{"formula": "Ag2GeSSe2(100) surface", "sg": "Cmc2_1", "case": "film thickness 6.1 Å", "xc": "HSE", "calculated E_g^dir [eV]": 2.223}
{"formula": "TaYN2O", "sg": "Pnma", "xc": "HSE", "calculated E_g^dir [eV]": 2.104, "experimental value": "TaYN2O (alloy, Pnma): band gap = 2.1 eV (diffuse reflectance)"}